Crystal	Space group	System	observed	Method	Remark	Highest zone-center phonon frequency [cm⁻¹]
rock-salt InN	Fm-3m	+3% uniaxial strain along [110], other dimensions held	InN (F-43m): highest zone-centre phonon 457 cm⁻¹ (film, Raman scattering)	GFN1-xTB (tight binding)	without LO-TO splitting	265
tetragonal AgRu7	P4/mmm	-	-	GFN1-xTB (tight binding)	without LO-TO splitting	206
tetragonal ZnAlBO4	I-4	-1.6% (001) biaxial strain	-	DFT-PBEsol	without LO-TO splitting	938
orthorhombic W5Ag	Cmmm	-1% (001) biaxial strain	-	MACE-MPA-0 (machine-learned potential)	without LO-TO splitting	168
tetragonal Sc4Zr2Cr2ON	I4/mmm	-	-	DFT (r2SCAN)	doubtful; without LO-TO splitting	511
tetragonal CaCuMgSi2	I-4m2	-	-	PET-MAD-S 1.6 (machine-learned potential)	without LO-TO splitting	427
trigonal In5GaAs2Sb4	P3m1	-	-	PET-OMat-S (machine-learned potential)	without LO-TO splitting	220
rock-salt ScS	Fm-3m	+3.6% uniaxial strain along [110]	-	DFT-PBEsol	without LO-TO splitting	329